L12 ScPt3 (space group No. 221); DFT (r2SCAN); min ω_opt(Γ) 119 cm⁻¹; maximum phonon frequency ω_max at the Gamma point (no NAC) 227 cm⁻¹
Ni11Ir24Sb (space group No. 47), dilute limit of Sb doping; DFT (r2SCAN) (remark: with the Sb on Ir); dissolution energy of the dopant 0.52 eV; enthalpy of solution of the dopant at saturation 1.17 eV; volume change per dopant atom 5.1 Å^3; vacancy–solute binding energy Eb 0.28 eV
BaCu2Te2 (space group No. 139); r2SCAN+rVV10; crystal density 6.80 g cm⁻³; energy above the convex hull of competing phases 66 meV per atom; atomisation energy per atom 3.92 eV/atom
MgZr12Al3 (space group No. 123); DFT (r2SCAN); bulk modulus 97 GPa
Ti(OH)4 (space group Fdd2); r2SCAN+U+rVV10; computed energy band gap 3.63 eV
WP12O24 (space group No. 2); DFT (r2SCAN); bulk modulus 39 GPa
LaScNi4 (space group No. 216); DFT (r2SCAN); net magnetic moment μ 0.00 μB per atom
V2O5 (space group No. 84); r2SCAN+D4; formation energy from the elements -2.44 eV/atom [measured: V2O5 (Pmmn): formation enthalpy -1558 kJ/mol (298 K)]
Ac4Be3O9 (space group No. 4); DFT (r2SCAN); cell volume per atom 14.1 Å³/atom
NaO (space group Pa-3); a learned potential, harmonic, on a structure that the potential relaxed and DFT didn't; lowest Γ-point optical phonon frequency from a machine-learned potential (negative if imaginary) -106 cm⁻¹; ML-potential frequency of the top Gamma-point phonon excluding the LO shift 863 cm⁻¹; lowest vibrational wavenumber among modes that double the unit cell (machine-learned force field, negative when imaginary) -99 cm⁻¹; frequency of the most unstable phonon mode with a machine-learned interatomic potential (negative, or 0 if all modes are stable) -106 cm⁻¹; phonon ω_max (MLIP) 863 cm⁻¹ [measured: NaO (P-62m): highest zone-centre phonon 794 cm⁻¹ (powder, Raman)]
CuCo4Pd2Te12 (space group No. 8); r2SCAN+rVV10; formation energy from the elements -0.20 eV/atom
MgH2 (space group No. 164); r2SCAN+rVV10; cell volume per atom 11.4 Å³/atom [measured: MgH2 (P42/mnm): volume 10.27 Å³/atom (diffraction)]
(0001) Co3RuPd2 surface (space group No. 160); DFT (r2SCAN); r2SCAN E_ads(H2O, molecular) -0.28 eV
ZnGeO3 (space group C2/c); HSE06 with spin-orbit coupling where it matters, at 300 K; HSE06 electron DOS mass 0.31 mₑ
BaSi3O7 (space group No. 40); DFT (r2SCAN); crystal density 3.38 g cm⁻³; energy above the convex hull of competing phases 13 meV per atom; atomisation energy per atom 6.39 eV/atom
TaTe2 (space group No. 36); optB86b-vdW; cell volume per atom 26.6 Å³/atom [measured: TaTe2 (C2/m): volume 26.32 Å³/atom (diffraction)]